Calculated properties

| Crystal | Symmetry | Theory | Bulk modulus B [GPa] | experiment |
|---|---|---|---|---|
| LiYF₄ (lithium yttrium fluoride) | I4₁/a, No. 88 | BLYP | 75 | bulk modulus 80 GPa (equation-of-state fit to experimental data) |
| trippkeite (copper(II) metaarsenite) | - | r2SCAN+D4 | 42 | - |